DFT results

Cd3PbO4 in I4mm by DFT-LDA (remark: doubtful: it includes the strain energy of another functional's geometry) => heat of formation -0.98 eV/atom
H4PF in P63mc by DFT (PBE) => conduction-band effective mass 0.55 mₑ
tetragonal Al2CuSn in No. 99 by PET-MAD-S 1.6 (machine-learned potential) => heat of formation 0.12 eV/atom
tetragonal HfN2V in No. 123, [100] axis strained uniaxially by -2.4% by MACE-MPA-0 (machine-learned potential) (remark: not the ground state) => ΔE vs. the undeformed cell 6.045 meV atom⁻¹, axial stress under uniaxial loading (tensile positive) -7.796 GPa
cubic cesium lead fluoride in No. 221 by PET-MAD-S 1.6 (machine-learned potential) => V/N 22.5 Å³ per atom; vs expt.: volume = 22.12 Å³/atom (diffraction)
Ca2TeSe in P4mm, P4mm order with 33% unlike pairs by PBEsol+SOC (remark: doubtful: it includes the strain energy of another functional's geometry) => heat of formation -1.82 eV/atom
cubic AlB3P4 in No. 215, [111] axis strained uniaxially by +1.5% by DFT (PBEsol) (remark: without LO-TO splitting) => highest-frequency Γ mode without LO–TO splitting 695 1/cm
orthorhombic ordered CsAuI1.5Cl1.5 in No. 42 by PET-OMAD-S+D3(BJ) (machine-learned potential) (remark: without LO-TO splitting) => highest-frequency Γ mode without LO–TO splitting 333 1/cm
rhombohedral Na2NbO6Sb in No. 148 by SevenNet-l3i5+D3(BJ) (machine-learned potential) => GH 59.82 GPa, Hill-averaged Young's modulus 157.8 GPa, νH 0.319, vL (polycrystal) 6.713 km/s, isotropic aggregate VS 3.463 km/s, Debye temperature from elastic wave velocities 506.0 K
trigonal S3Se5Sn3Zr in No. 156 by rev-vdW-DF2 => heat of formation -0.67 eV/atom
trigonal ordered In0.25Ga0.75Se0.75S0.25 in No. 156, (0001) biaxial strain, ε = +1% by optB88-vdW => conduction-band effective mass 0.10 mₑ
monoclinic SSeSn in No. 12 by DFT (PBE) => theoretical band gap Eg 0.71 eV; vs expt.: SSeSn (alloy, P-3m1): band gap = 1.59 eV (nanostructure, diffuse reflectance)